Computed values

- MgInAlO₄ [R3m]: PBEsol+U (remark: without LO-TO splitting) highest phonon wavenumber at q = 0 (without LO–TO splitting) 701 cm⁻¹
- AgLiTa₂O₆ [R3], with the lattice vectors of NaLiTa₂O₆: DFT-PBE (remark: without LO-TO splitting) highest phonon wavenumber at q = 0 (without LO–TO splitting) 892 cm⁻¹
- ordered Mg₀.₅Cd₀.₂₅Zn₀.₂₅O [P4/mmm], under 3 GPa pressure: PET-MAD-S 1.6 (machine-learned potential) (remark: without LO-TO splitting) highest phonon wavenumber at q = 0 (without LO–TO splitting) 594 cm⁻¹
- IrO₂ [P4₂/mnm]: PET-OMAD-S (machine-learned potential) (remark: without LO-TO splitting) highest phonon wavenumber at q = 0 (without LO–TO splitting) 773 cm⁻¹ [expt.: highest zone-centre phonon = 752 cm⁻¹ (rutile, Raman scattering)]
- cubic TiH₂, (110) plane strained biaxially by -2.25%: DFT-PBE (remark: without LO-TO splitting) highest phonon wavenumber at q = 0 (without LO–TO splitting) 1358 cm⁻¹
- Ti₃Si₃N₈ [R-3m]: PET-OMat-S+D3(BJ) (machine-learned potential) (remark: without LO-TO splitting) highest phonon wavenumber at q = 0 (without LO–TO splitting) 895 cm⁻¹
- TaSi₇C₈ [P3m1]: PET-OMAD-S (machine-learned potential) (remark: without LO-TO splitting) highest phonon wavenumber at q = 0 (without LO–TO splitting) 887 cm⁻¹
- SnWO₅ [Pmn2₁]: PET-OMat-S (machine-learned potential) (remark: doubtful; without LO-TO splitting) highest phonon wavenumber at q = 0 (without LO–TO splitting) 932 cm⁻¹
- Ca₂CeWS₆ [P4/mmm]: SevenNet-0 (machine-learned potential) (remark: without LO-TO splitting) highest phonon wavenumber at q = 0 (without LO–TO splitting) 382 cm⁻¹
- SrGaSnH [P3m1]: DFT-PBEsol (remark: without LO-TO splitting) highest phonon wavenumber at q = 0 (without LO–TO splitting) 1187 cm⁻¹
- CdHfBr6 [R3]: PBE+D3(BJ) (remark: without LO-TO splitting) highest phonon wavenumber at q = 0 (without LO–TO splitting) 196 cm⁻¹
- ordered Sn₀.₁₂₅Si₀.₈₇₅C [P3m1]: GFN1-xTB (tight binding) (remark: without LO-TO splitting) highest phonon wavenumber at q = 0 (without LO–TO splitting) 870 cm⁻¹
- ordered Cd₀.₅Hg₀.₅S₀.₇₅Se₀.₂₅ [P3m1]: PET-OMat-S (machine-learned potential) (remark: without LO-TO splitting) highest phonon wavenumber at q = 0 (without LO–TO splitting) 271 cm⁻¹
- anatase HfO₂ [I4₁/amd]: DFT-PBEsol (remark: without LO-TO splitting) highest phonon wavenumber at q = 0 (without LO–TO splitting) 659 cm⁻¹ [expt.: HfO2 (P21/c): highest zone-centre phonon = 773 cm⁻¹ (Raman scattering)]
- ZrSe₂, two-dimensional structure: GFN1-xTB (tight binding) (remark: without LO-TO splitting) highest phonon wavenumber at q = 0 (without LO–TO splitting) 208 cm⁻¹
- PbSiC₂ [P-4m2]: DFT-PBE (remark: without LO-TO splitting) highest phonon wavenumber at q = 0 (without LO–TO splitting) 652 cm⁻¹